Formula  Space group  System  measured  Theory  Result
Mg2TaN3  C2/m  -  -  DFT (r2SCAN)  a-axis lattice constant 5.350 Å; b lattice parameter 9.251 Å; c lattice constant 5.351 Å
half-Heusler ErNiSb  F$\bar{4}$3m  -  a = 6.271 Å (diffraction)  DFT (PBEsol)  a-axis lattice constant 6.251 Å; volumetric mass density 9.454 g cm⁻³; nearest-neighbor distance averaged over all atoms 2.707 Å; minimum atomic pair distance r$_{min}$ 2.707 Å
Pt9NiSi5  I-4m2  -  -  DFT (PBEsol)  a-axis lattice constant 3.922 Å; c lattice constant 29.25 Å
Y$_8$As$_4$P$_3$S  R$\bar{3}$m  P-site C, 1 out of 6  -  DFT (r2SCAN)  a-axis lattice constant 8.064 Å; c lattice constant 19.77 Å; average distance from the dopant site to its 6 nearest neighbors 2.654 Å; volume change per atom -1.629 %
SrNi$_2$Ga$_2$  Cmme  Ni-site Pd (5-fold site), 1 out of 12  -  DFT (r2SCAN)  a-axis lattice constant 6.024 Å; b lattice parameter 6.043 Å; c lattice constant 9.780 Å; average distance from the dopant site to its 5 nearest neighbors 2.601 Å; volume change per atom 1.148 %
Fe$_4$Co$_2$PdNi  P4mm  -  -  DFT (PBEsol)  a-axis lattice constant 2.671 Å; c lattice constant 12.92 Å
TaMn$_2$B$_4$  Immm  -  -  DFT (PBEsol)  a-axis lattice constant 3.016 Å; b lattice parameter 3.120 Å; c lattice constant 12.77 Å; volumetric mass density 9.234 g cm⁻³; nearest-neighbor distance averaged over all atoms 1.961 Å; minimum atomic pair distance r$_{min}$ 1.788 Å
Ag$_3$Cu$_3$P$_2$S$_8$  P1  Cu-site Hg (site 2 of 3), 1 out of 6  -  DFT (r2SCAN)  a-axis lattice constant 6.363 Å; b lattice parameter 6.406 Å; c lattice constant 7.776 Å; volume change per atom 3.147 %
Rh$_3$Sn  Pm$\bar{3}$m  -  -  DFT (r2SCAN)  a-axis lattice constant 3.923 Å
Ti4InGeN2  P-6m2  -  -  DFT (r2SCAN)  a-axis lattice constant 3.048 Å; c lattice constant 13.45 Å; volumetric mass density 6.247 g cm⁻³; nearest-neighbor distance averaged over all atoms 2.277 Å; minimum atomic pair distance r$_{min}$ 2.079 Å
Mo$_3$Ir  Pm$\bar{3}$n  -  a = 4.973 Å (Cr3Si type (A15))  DFT (r2SCAN)  a-axis lattice constant 4.968 Å
Ag$_2$CdSnS$_3$Se  Cm  -  -  DFT (r2SCAN)  a-axis lattice constant 8.257 Å; b lattice parameter 8.145 Å; c lattice constant 7.296 Å; cell angle beta (conventional cell) 124.2 °
Sc$_3$RhGa$_3$Si$_2$  P31m  Sc-site La, 1 out of 9  -  DFT (r2SCAN)  a-axis lattice constant 6.636 Å; c lattice constant 4.083 Å; average distance from the dopant site to its 15 nearest neighbors 3.175 Å; volume change per atom 3.550 %
cinnabar-type cadmium(II) telluride  -  Cd-site vanadium, 1 out of 12  -  DFT (r2SCAN)  a-axis lattice constant 4.484 Å; c lattice constant 10.49 Å; average distance from the dopant site to its 4 nearest neighbors 2.898 Å; volume change per atom -2.901 %
Yb2FeS4  Fd-3m  -  a = 10.838 Å (diffraction)  DFT (PBEsol)  a-axis lattice constant 10.67 Å
ZnBi$_2$F$_8$  C2/m  F-site O (next to 1 Bi and 1 Zn), 1 out of 32  -  hybrid DFT (HSE06)  a-axis lattice constant 9.925 Å; b lattice parameter 7.308 Å; c lattice constant 4.830 Å; average distance from the dopant site to its 2 nearest neighbors 2.085 Å; volume change per atom 0.364 %